GdRhIn5 (P4/mmm): calculated and measured properties

Lattice constant a: calculated: PBEsol 4.6 Å | lab: 4.606 Å (single crystal, single-crystal X-ray diffraction); 4.592 Å (tetragonal, single crystal, 20 K, synchrotron x-ray diffraction); 4.607 Å (tetragonal, single crystal, 300 K, synchrotron x-ray diffraction)
Lattice constant c: calculated: PBEsol 7.408 Å | lab: 7.439 Å (single crystal, single-crystal X-ray diffraction); 7.43 Å (tetragonal, single crystal, 20 K, synchrotron x-ray diffraction); 7.448 Å (tetragonal, single crystal, 300 K, synchrotron x-ray diffraction)